* Cd2GaLiSe4 [I-42m, tetragonal]: PBEsol V/N 26 Å³/atom
* NbS [P-6m2, hexagonal]: PET-OMat-S (machine-learned potential) V/N 16 Å³/atom; vs lab value: volume = 15.55 Å³/atom (diffraction)
* Cs2I6NaYb [Fm-3m, cubic]: HSE06 V/N 46 Å³/atom
* C4H5IN2O [P-1, triclinic], under biaxial strain of -3% in the (010) plane: rVV10 V/N 11 Å³/atom; vs lab value: unstrained C4H5IN2O (P-1): volume = 12.42 Å³/atom (296 K, diffraction)
* Ag3BrI2 [Imm2, orthorhombic]: PET-OMAD-S (machine-learned potential) V/N 32 Å³/atom
* InAlO3 [R3c], -1% biaxial strain in the (10-10) plane: r2SCAN V/N 10 Å³/atom
* Al4Ga2InSb10Sc3 [C2, monoclinic]: PBEsol V/N 31 Å³/atom
* MoNb10 [C2/m, monoclinic], under an applied pressure of 4 GPa: GFN1-xTB (tight binding) V/N 18 Å³/atom
* BN3Zr4 [Pm-3m, cubic], under an applied pressure of 2 GPa: HSE06 V/N 12 Å³/atom
* Ru5W [P-62m, hexagonal]: MACE-MPA-0 (machine-learned potential) V/N 14 Å³/atom
* Al3Cu2Pd [P4/mmm, tetragonal]: r2SCAN V/N 13 Å³/atom
* C10H8Cl2AgI2N2 [P-1, triclinic], under biaxial strain of -2.4% in the (001) plane: r2SCAN+D3(BJ) V/N 13 Å³/atom
* CTa [F-43m, cubic]: mBEEF V/N 14 Å³/atom; vs lab value: CTa (Fm-3m): volume = 11.04 Å³/atom (diffraction)
* BaCF2MnO3 [P6_3/m, hexagonal], alternating spin-up and spin-down (0001) planes: r2SCAN V/N 13 Å³/atom; vs lab value: BaCF2MnO3 (P63/m): volume = 12.95 Å³/atom (diffraction)
* Al4Au3Co [P-3m1, trigonal]: HSE12s+SOC V/N 17 Å³/atom
* ordered Cd0.5Hg0.5S [R3m, rhombohedral]: SevenNet-l3i5 (machine-learned potential) V/N 27 Å³/atom
* AgGaSe2 [Pmn2_1, orthorhombic]: MACE-MPA-0 (machine-learned potential) V/N 26 Å³/atom; vs lab value: AgGaSe2 (I-42d): volume = 24.26 Å³/atom (diffraction)
* BaGa2Te4 [Cccm]: PBEsol V/N 34 Å³/atom
* InSnTi6 [Pmm2, orthorhombic]: r2SCAN V/N 18 Å³/atom
* Cu9NiPt2 [Cmmm, orthorhombic], under biaxial strain of +3% in the (001) plane: EAM (force field) V/N 12 Å³/atom
* Au7Ni2 [P-31m, trigonal]: SevenNet-l3i5 (machine-learned potential) V/N 17 Å³/atom
* Pb3S2Te [P-3m1, trigonal], P3m1 configuration, 33% heteroatomic pairs: r2SCAN V/N 29 Å³/atom
* Cu4In7Ni2Sn [Pm, monoclinic]: PBEsol V/N 19 Å³/atom
* Mo3Te4 [R-3], +2% uniaxial strain along [0001]: r2SCAN+D3(BJ)-ATM V/N 26 Å³/atom; vs lab value: unstrained Mo3Te4 (R-3): volume = 24.94 Å³/atom (293 K, diffraction)
* SrP [C2/m]: PBEsol V/N 30 Å³/atom; vs lab value: SrP (P-62m): volume = 28.14 Å³/atom (diffraction)
* NpRh2Ge2 [I4/mmm], +1.5% uniaxial strain along [001]: LDA V/N 17 Å³/atom
* MoRh2TaTi2 [P4mm, tetragonal]: HSE06 V/N 16 Å³/atom
* BaCu4P2 [R-3m, rhombohedral], under biaxial strain of -3% in the (0001) plane: PET-OMat-S (machine-learned potential) V/N 16 Å³/atom
* CdCsPrSe3 [Cmcm, orthorhombic]: PBEsol V/N 32 Å³/atom; vs lab value: volume = 32.43 Å³/atom (153 K, diffraction)
* MoNi11Y [Imm2, orthorhombic]: PBE V/N 12 Å³/atom
* Cd3PbS4 [Pm, monoclinic], under biaxial strain of +2.25% in the (001) plane: PET-OMat-S+D3(BJ) (machine-learned potential) V/N 27 Å³/atom
* Br7STa3 [Cm, monoclinic], ε_[010] = +3%, uniaxial: SevenNet-l3i5+D3(BJ) (machine-learned potential) V/N 25 Å³/atom